1. LiCrW2O8 (C2/c), at 600 K: r2SCAN+U frequency at 50% cumulative lattice thermal conductivity 65 cm^-1, frequency at 90% cumulative lattice thermal conductivity 355 cm^-1
2. orthorhombic BiSbTe (Pnma), free carriers (electrons): HSE06 with spin–orbit coupling absolute Seebeck coefficient S(T = 600 K) at doping level N = 1e+18 cm⁻³ -21 μV/K, absolute Seebeck coefficient S(T = 600 K) at doping level N = 1e+19 cm⁻³ -28 μV/K, absolute Seebeck coefficient S(T = 600 K) at doping level N = 1e+20 cm⁻³ -88 μV/K, absolute Seebeck coefficient S(T = 600 K) at doping level N = 1e+21 cm⁻³ -63 μV/K
3. tetragonal WSrO4: DFT-r2SCAN static dielectric constant ε_0 8.7; vs measured: static permittivity = 8.6 (powder, microwave permittivity measurement)
4. tetragonal Zn3P2S8 (P-4n2), at 300 K: DFT-r2SCAN lattice thermal conductivity κ_L 4.4 W/(m K), lattice thermal conductivity κ_pure of isotopically pure material 4.5 W/(m K), lattice contribution to the thermal conductivity with 100 nm grains 2.4 W/(m K), phonon thermal diffusivity 2.7 mm²/s, C_V/V 1.66 MJ/(m³ K), heat-capacity-weighted anharmonic phonon linewidth as a percentage of frequency 1.8